Gd2Co2B3C (P1)
functional: PBEsol
unit-cell edge length a: 3.761 Å
b lattice parameter: 3.813 Å
cell length c: 7.316 Å
volumetric mass density: 7.651 g cm⁻³
mean nearest-neighbour distance: 1.928 Å
shortest Gd–X distance (X in the first shell): 2.647 Å

TiNbV2N4 (P4/mmm), (110) biaxial strain, ε = +2%
functional: r2SCAN
unit-cell edge length a: 3.010 Å
cell length c: 8.617 Å
volumetric mass density: 6.355 g cm⁻³
mean nearest-neighbour distance: 2.097 Å
shortest Ti–X distance (X in the first shell): 2.097 Å
first-shell Ti bond distance (max.): 2.160 Å

Cd4HgSe2Te3 (R3m)
functional: HSE06
unit-cell edge length a: 4.526 Å
cell length c: 55.41 Å
volumetric mass density: 6.037 g cm⁻³
mean nearest-neighbour distance: 2.736 Å
shortest Cd–X distance (X in the first shell): 2.664 Å
first-shell Cd bond distance (max.): 2.846 Å

Zr6AlCrO2 (Amm2), at 2 GPa
functional: r2SCAN
unit-cell edge length a: 8.795 Å
b lattice parameter: 3.337 Å
cell length c: 11.35 Å
volumetric mass density: 6.566 g cm⁻³
mean nearest-neighbour distance: 2.385 Å
shortest Zr–X distance (X in the first shell): 2.268 Å

LiAcFeH6 (P3m1), uniaxial strain ε = -1% along [0001]
functional: HSE06
unit-cell edge length a: 4.796 Å
cell length c: 4.427 Å
volumetric mass density: 5.571 g cm⁻³
mean nearest-neighbour distance: 1.746 Å
shortest Li–X distance (X in the first shell): 1.973 Å
first-shell Li bond distance (max.): 1.973 Å

ZrAu4 (I4/m)
functional: r2SCAN
unit-cell edge length a: 6.628 Å
cell length c: 4.106 Å
volumetric mass density: 16.19 g cm⁻³
mean nearest-neighbour distance: 2.888 Å
shortest Au–X distance (X in the first shell): 2.879 Å
first-shell Au bond distance (max.): 3.038 Å

HfNbCGe (P-3m1), -1.2% biaxial strain in the (11-20) plane
functional: r2SCAN
unit-cell edge length a: 3.248 Å
cell length c: 12.85 Å
volumetric mass density: 9.958 g cm⁻³
mean nearest-neighbour distance: 2.346 Å
shortest Ge–X distance (X in the first shell): 2.724 Å
first-shell Ge bond distance (max.): 2.794 Å

CdHg3S4 (P-43m)
functional: r2SCAN
unit-cell edge length a: 5.924 Å
volumetric mass density: 6.730 g cm⁻³
mean nearest-neighbour distance: 2.557 Å
shortest Hg–X distance (X in the first shell): 2.570 Å
first-shell Hg bond distance (max.): 2.570 Å

Ba2ZnAl (Imm2)
functional: r2SCAN
remark: doubtful: the k-mesh, or the interpolation on it, may be too coarse
unit-cell edge length a: 4.065 Å
b lattice parameter: 5.781 Å
cell length c: 11.12 Å

SnSi6C3Ge4 (R3m)
functional: r2SCAN
unit-cell edge length a: 3.634 Å
cell length c: 63.02 Å
volumetric mass density: 4.243 g cm⁻³
mean nearest-neighbour distance: 2.107 Å

BaAg2GeSe3S (Cm), (010) biaxial strain, ε = -1.5%
functional: r2SCAN
unit-cell edge length a: 8.231 Å
b lattice parameter: 10.17 Å
cell length c: 6.372 Å
volumetric mass density: 5.626 g cm⁻³
mean nearest-neighbour distance: 2.502 Å
shortest Ag–X distance (X in the first shell): 2.618 Å

MgReF6 (R-3), at 10 GPa
functional: r2SCAN
unit-cell edge length a: 4.689 Å
cell length c: 13.59 Å
volumetric mass density: 6.245 g cm⁻³
mean nearest-neighbour distance: 1.927 Å
average Re-site bond length (6 nearest neighbors): 1.953 Å

LaNi2AsN (Cmcm)
functional: r2SCAN
unit-cell edge length a: 3.700 Å
b lattice parameter: 11.38 Å
cell length c: 6.918 Å
volumetric mass density: 7.870 g cm⁻³
mean nearest-neighbour distance: 2.164 Å
shortest Ni–X distance (X in the first shell): 1.955 Å
expt.: a = 3.716, b = 11.415, c = 6.979 Å (300 K, powder X-ray diffraction, on the paper's own axes)

Sc2GeO4 (Fd-3m), at 4 GPa
functional: HSE06
unit-cell edge length a: 8.955 Å
volumetric mass density: 4.191 g cm⁻³
mean nearest-neighbour distance: 2.122 Å
shortest Sc–X distance (X in the first shell): 2.115 Å
first-shell Sc bond distance (max.): 2.115 Å
relative change in volume ΔV/V0: -2.609 %

Eu2O2Se (P-3m1)
functional: PBEsol
unit-cell edge length a: 3.870 Å
cell length c: 6.938 Å
volumetric mass density: 7.656 g cm⁻³
mean nearest-neighbour distance: 2.446 Å
shortest Se–X distance (X in the first shell): 3.016 Å
first-shell Se bond distance (max.): 3.016 Å
expt.: a = 3.902 Å (single crystal, 100 K, single-crystal X-ray diffraction)

Bi2TeO6 (Aea2)
functional: r2SCAN
unit-cell edge length a: 5.385 Å
b lattice parameter: 16.70 Å
cell length c: 5.395 Å
volumetric mass density: 8.786 g cm⁻³
mean nearest-neighbour distance: 2.046 Å